DFT results

Compound & Space group & Functional & Compression modulus [GPa] & observed \\
\hline
Cu$_4$Pr$_3$Ba$_2$ & Immm, No. 71 & r2SCAN+rVV10 & 25 & - \\
Sn$_3$Ca & Pm-3m, No. 221 & DFT (LDA) & 56 & - \\
Ga9ON7 & P3m1 & DFT (r2SCAN) & 166 & - \\
Ta$_2$SrO$_6$ & Amm2, No. 38 & DFT (r2SCAN) & 165 & - \\
W$_6$Cs$_2$Br$_3$Cl$_{11}$ & R3, No. 146 & DFT (r2SCAN) & 6 & - \\
W$_4$ScC$_5$ & P6$_3$/mmc, No. 194 & DFT (r2SCAN) & 343 & - \\
Sn$_2$InBr$_5$ & I4/mcm, No. 140 & r2SCAN+rVV10 & 18 & - \\
BaTi2O5 & C2 & DFT (r2SCAN) & 132 & - \\
wurtzite LiBr & - & DFT (r2SCAN) & 21 & LiBr (Fm-3m): bulk modulus = 24.7 GPa \\
Ga$_{19}$P$_7$Se$_{13}$ & Cm, No. 8 & r2SCAN+rVV10 & 42 & - \\
PtNiFe & Imm2, No. 44 & DFT (r2SCAN) & 216 & - \\
Cd$_3$HgK$_2$Te$_5$ & P-1, No. 2 & DFT (r2SCAN) & 15 & - \\
CaKH$_3$ & Pnma, No. 62 & DFT (r2SCAN) & 26 & - \\
IrRhSb$_6$ & C2/m, No. 12 & DFT (r2SCAN) & 102 & - \\
In$_7$As$_5$S$_3$ & R3m, No. 160 & r2SCAN+rVV10 & 48 & - \\
hexagonal CdTe & - & DFT (r2SCAN) & 40 & CdTe (F-43m): bulk modulus = 42.1 GPa \\
Cd$_4$Hg$_2$RbCsTe$_7$ & Cmm2, No. 35 & DFT (r2SCAN) & 25 & - \\
MoZr$_2$ & P-3m1, No. 164 & r2SCAN+D4 & 127 & - \\
ZnMgNBr & Pna2$_1$, No. 33 & DFT (r2SCAN) & 44 & - \\
InGeS & P-3m1 & r2SCAN+rVV10 & 39 & - \\
Al2SnSe & I-42d & DFT (r2SCAN) & 52 & - \\
MoSm$_6$O$_{12}$ & R-3, No. 148 & DFT (r2SCAN) & 147 & - \\
In$_2$IF$_2$ & I4/mmm, No. 139 & r2SCAN+rVV10 & 41 & - \\
BAsO$_3$ & Pna2$_1$, No. 33 & DFT (r2SCAN) & 11 & - \\
CrMgP$_2$O$_7$ & C2, No. 5 & r2SCAN+U & 121 & - \\
AuCu3-type Sn$_3$La & - & DFT (r2SCAN) & 59 & bulk modulus = 51.5 GPa (295 K, from elastic constants of the neutron phonon dispersion) \\
Bi$_2$Cu$_3$La$_3$Sb$_2$ & I2$_1$3, No. 199 & DFT (r2SCAN) & 70 & - \\
Mn2Al8C5 & R-3m & DFT (r2SCAN) & 119 & - \\
La$_2$Se$_3$O$_9$ & P-1, No. 2 & DFT (r2SCAN) & 50 & - \\
SrZnO2 & Pnma & DFT (r2SCAN) & 104 & - \\
ULi$_3$O$_3$N & Imm2, No. 44 & DFT (r2SCAN) & 90 & - \\
In$_7$Ge$_2$P$_7$ & R3m, No. 160 & r2SCAN+rVV10 & 69 & - \\